DFT-HSE06 gives a neutral missing indium atom (next to 4 Sb) in In3Ga3PSb5 (No. 25) (24-atom supercell) a density of states within about 0.4 eV of the Fermi energy of 0.286 states/eV per atom. r²SCAN+D3(BJ)-ATM+SOC gives a germanium-on-phosphorus substitution in Ga4Al2PAs5 (No. 146) (on 1 of 4 sublattice sites) (remark: doubtful: it includes the strain energy of another functional's geometry) a substitutional energy of 1.6 eV. DFT-PBEsol predicts that an iridium-on-titanium substitution in orthorhombic perovskite barium titanate (on 1 of 6 sublattice sites) has a substitutional energy of 7.5 eV. HISS predicts that Nb3W3Mo (No. 8) has a density of states within about 0.4 eV of the Fermi energy of 0.528 states/eV per atom. HISS gives the (100) Zr3Nb2N5 surface (No. 12) (t_film = 18.4 Å) a WF of 4.7 eV. DFT-PBEsol gives a neutral magnesium-on-lanthanum antisite in MgLa2TiO6 (No. 12) (30-atom supercell) a total spin moment m_s of the cell of 1 μ_B and a largest single-site spin moment (m_max) of 0.362 μ_B. DFT-PBEsol gives a neutral niobium-on-germanium antisite in Nb6PtGe (No. 200) (32-atom supercell) a density of states within about 0.4 eV of the Fermi energy of 1.061 states/eV per atom. LDA+U gives the (010) CsZnAs surface (No. 12) (t_film = 8.3 Å) an IP of 2.8 eV. DFT-HSE06 predicts that a neutral missing gold atom in RuAuZn2 (No. 123) (pure-element reservoirs, 32-atom supercell) (remark: doubtful: it includes the strain energy of another functional's geometry) has a formation enthalpy of 1.4 eV. DFT-r2SCAN predicts that a neutral missing molybdenum atom in Ta4NbMoC3 (No. 156) (36-atom supercell) has a density of states within about 0.4 eV of the Fermi energy of 0.353 states/eV per atom. DFT-r2SCAN predicts that a neutral missing phosphorus atom (next to 2 Nb and 4 Ta) in TaNbMoP3 (No. 38) (pure-element reservoirs, 30-atom supercell) has a formation enthalpy of 4.3 eV. r²SCAN+SOC gives a nitrogen-on-carbon substitution (next to 2 Nb and 2 Si) in NbSi2C3 (No. 8) (on 1 of 15 sublattice sites) a density of states within about 0.4 eV of the Fermi energy of 0.316 states/eV per atom. r²SCAN+rVV10 gives Pb3S2Se (No. 15) (remark: doubtful: it includes the strain energy of another functional's geometry) a heat of formation of -0.7 eV per atom. DFT-r2SCAN gives an iron-on-gallium substitution in V8Ga2C3N3 (No. 164) (doped with 16.7% iron) (remark: doubtful) a lattice constant a of 2.923 Å, a c of 22.36 Å, an average bond length at the dopant site (12 nearest neighbors) of 2.800 Å and a lattice volume change on a per-atom basis of 0.820 %. Experiment gives bulk LaNbO4 (monoclinic fergusonite, C2/c) a band gap of 4.35 eV (powder, UV-vis diffuse reflectance). HSEsol gives the (010) lanthanum niobate surface (No. 36) (t_film = 14.6 Å) a calculated band-gap energy of 4.4 eV. DFT (LDA) gives a germanium-on-molybdenum substitution in WC-type molybdenum monocarbide (on 1 of 18 sublattice sites) a density of states within about 0.4 eV of the Fermi energy of 0.301 states/eV per atom. DFT-r2SCAN gives the (110) surface of Sc4CoNi3 (P4/mmm) (11.0 Å film) (remark: doubtful) a surface formation energy of 1.6 J/m2. HSE03 predicts that a neutral Cu interstitial in La2AuCu2 (P4/mbm) (30-atom cell) has a density of states within about 0.4 eV of the Fermi energy of 0.641 states/eV per atom. TM predicts that a neutral Sn vacancy in Pd5AgSn3 (P63/mcm) (36-atom cell, from the pure elements) (remark: doubtful: it includes the strain energy of another functional's geometry) has a formation enthalpy of 2.4 eV. DFT-r2SCAN gives a lutetium-on-niobium substitution (7-fold site) in Nb5Te4 (No. 87) (on 1 of 15 sublattice sites) (remark: doubtful: the cells may differ in a second way, such as a distortion that only some of them made, so their differences needn't come from the stated change) a substitutional energy of -1.9 eV. DFT-HSE06 gives HoNi4Au (No. 216) a density of states within about 0.4 eV of the Fermi energy of 0.406 states/eV per atom, a spin polarization near the Fermi level of -55.89 % and a largest single-site spin moment (m_max) of 3.870 μ_B. optB88-vdW predicts that a thin film exposing the (100) face of hafnium digermanide (about 8 Å thick, with lead in place of the outermost germanium) has a calculated band-gap energy of 0.0 eV. DFT-HSE06 gives Nb4CrN5 (I4/m) a calculated band-gap energy of 0.0 eV. DFT-r2SCAN gives a silicon-on-platinum substitution in fluorite-type PtIn2 (doped with 25% silicon) a lattice constant a of 6.441 Å, an average bond length at the dopant site (8 nearest neighbors) of 2.835 Å and a lattice volume change on a per-atom basis of 1.735 %. DFT-HSE06 predicts that a tungsten-on-indium substitution in indium disilicate (No. 12) (on 1 of 6 sublattice sites) has a calculated widest band gap in the vicinity of the Fermi level of 3.389 eV, a calculated HOMO-LUMO energy gap ΔE_HL of 1.258 eV and a total spin moment m_s of the cell of 3 μ_B. DFT-PBEsol gives the (110) antifluorite lithium sulfide surface (t_film = 4.0 Å) an IP of 5.2 eV. rMGGAC gives Cl substituting for Se in 2H-NbSe2 (P63/mmc) (1 in 16) (remark: doubtful: the cells may differ in a second way, such as a distortion that only some of them made, so their differences needn't come from the stated change) a density of states within about 0.4 eV of the Fermi energy of 0.564 states/eV per atom. DFT-HSE06 gives a niobium-on-vanadium substitution (15-fold site) in V3C (No. 63) (on 1 of 18 sublattice sites) a density of states within about 0.4 eV of the Fermi energy of 0.351 states/eV per atom. SevenNet-l3i5 (machine-learned potential) predicts that an aluminum-on-germanium substitution in ordered Ge0.2Si0.8 (No. 141) (on 1 of 10 sublattice sites) has a substitutional energy of 0.2 eV. DFT-r2SCAN gives Al substituting for In in Mg3La3AuIn2 (P31m) (1 in 12) a density of states within about 0.4 eV of the Fermi energy of 0.800 states/eV per atom. HISS gives YRh6Si4 (No. 187) a density of states within about 0.4 eV of the Fermi energy of 0.264 states/eV per atom. DFT-HSE06 predicts that a bromine-on-tellurium substitution (next to 3 Hf) in a sheet of Hf3SnSe6Te2 (on 1 of 6 sublattice sites) (remark: doubtful: it includes the strain energy of another functional's geometry) has a substitutional energy of -1.2 eV.